When CoB in I41/amd (-0.5% biaxial strain in the (001) plane) is calculated with HSE06, the volume is 7.5 Å³/atom. In experiments on unstrained CoB (Pnma), the volume is 7.86 Å³/atom (diffraction). We ran PBEsol on BiCaSSe in R3m and found that its volume is 25.6 Å³/atom. We ran MACE-MPA-0 (machine-learned potential) on Cl$_{4}$Cs$_{2}$Mn in I4/mmm (remark: not the ground state) and found that its volume is 32.8 Å³/atom. When O$_{2}$Te in C2/c is calculated with rev-vdW-DF2, the volume is 15.6 Å³/atom. Measurements on O2Te (P41212) find a volume of 14.70 Å³/atom (diffraction). When AgCuMgZn$_{6}$ in Cm (under biaxial strain of +0.75% in the (010) plane) is calculated with r2SCAN, the volume is 14.7 Å³/atom. When TiV3Cr8 in P-4m2 is calculated with r2SCAN, the volume is 12.5 Å³/atom. When AlAsInP in P3m1 (uniaxially strained by +1.5% along [1$\bar{1}$00]) is calculated with PBEsol, the volume is 24.2 Å³/atom. When Al4SbAs3 in Amm2 is calculated with GFN1-xTB (tight binding), the volume is 22.6 Å³/atom. We ran LAK on Be$_{2}$Hf in P6/mmm (uniaxially strained by +2.25% along [11$\bar{2}$0]) and found that its volume is 13.5 Å³/atom. When Bi2In2Sb2Te9 in C2/m is calculated with rev-vdW-DF2, the volume is 32.8 Å³/atom. When Zn2Sc3AlO8 in R-3m is calculated with rigid-ion Morse (force field), the volume is 11.3 Å³/atom. We ran PBEsol on GeSe$_{2}$Ta in P6$_{3}$/mmc and found that its volume is 21.3 Å³/atom. When NbPbAs in P4/nmm is calculated with vdW-DF3-opt1, the volume is 21.1 Å³/atom. We ran PBEsol on HgO$_{6}$Zn$_{5}$ in C2/m and found that its volume is 10.6 Å³/atom. We ran MACE-MPA-0 (machine-learned potential) on Cr$_{3}$MnPt$_{12}$ in Im$\bar{3}$m and found that its volume is 15.1 Å³/atom. We ran r²SCAN+D3(BJ) on Ga2TeS in P3m1 (P3m1 order with 17% unlike pairs) and found that its volume is 25.8 Å³/atom. When PuSi in Pnma is calculated with PBEsol, the volume is 20.9 Å³/atom. Experimentally, it has a volume of 21.85 Å³/atom (diffraction). We ran HSE06+D3(BJ) on C$_{32}$H$_{26}$P$_{2}$O$_{4}$ in P$\bar{1}$ and found that its volume is 9.5 Å³/atom. We ran r2SCAN on 3R-CuLaO$_{2}$ (under biaxial strain of +1.5% in the (11$\bar{2}$0) plane) and found that its volume is 18.4 Å³/atom. Experimentally, unstrained CuLaO2 (R-3m) has a volume of 18.10 Å³/atom (diffraction). When Co$_{3}$Pd$_{2}$ in P4/mmm is calculated with optB88-vdW, the volume is 12.7 Å³/atom. When BMnSi in P2$_{1}$/m is calculated with HISS, the volume is 9.6 Å³/atom. When InMg$_{2}$MoO$_{6}$ in R3 (under biaxial strain of +2% in the (0001) plane) is calculated with MACE-MPA-0 (machine-learned potential), the volume is 11.9 Å³/atom. When As$_{2}$SSe$_{2}$ in R$\bar{3}$m is calculated with r²SCAN+D3(BJ), the volume is 22.0 Å³/atom. When In$_{3}$V$_{4}$W in P4/mmm is calculated with PBEsol, the volume is 16.2 Å³/atom.